Simulation summary

yttrium oxytungstate (#68) by DFT-PBEsol -> calculated Eg (direct) 2.830 eV
rhombohedral BaTiO3 (R3m), -1.5% biaxial strain in the (0001) plane by DFT-PBE -> calculated Eg (direct) 2.883 eV; vs measured: unstrained BaTiO3 (tetragonal, P4mm): smallest direct gap 3.13 eV (single crystal, 298 K, from k^2 extrapolation, optical absorption edge)
Sn₃CdO₄ (#99) by r²SCAN+rVV10 -> calculated Eg (direct) 1.357 eV
MgBaK₂P₂O₈ (#164), -0.5% biaxial strain parallel to (0001) by HSE06@PBE -> calculated Eg (direct) 7.535 eV
GaScO₃ (#194) by PBE0 -> calculated Eg (direct) 5.585 eV
orthorhombic GeS (Pnma), +1.2% biaxial strain in the (100) plane by rev-vdW-DF2 -> calculated Eg (direct) 1.389 eV; vs measured: unstrained GeS (Pnma): smallest direct gap 1.6 eV (single crystal, room-temperature absorption)
ZrGe₂N₄ (#160), -1.5% strain applied along the [0001] axis by rSCAN -> calculated Eg (direct) 1.427 eV
collinsite (MgCa₂H₄P₂O₁₀), +2% biaxial strain parallel to (001) by PBE0@PBE -> calculated Eg (direct) 8.264 eV
molybdenum disulphide, nanosheet by HSE06@PBE -> calculated Eg (direct) 2.166 eV
AgNaCl₂ (#123) by GW (G₀W₀@PBE) -> calculated Eg (direct) 5.297 eV
MgSnCdO₃ (#25) by revTPSS -> calculated Eg (direct) 0.941 eV
Ti₂PbSrO₆ (#25) by PBE+U -> calculated Eg (direct) 3.389 eV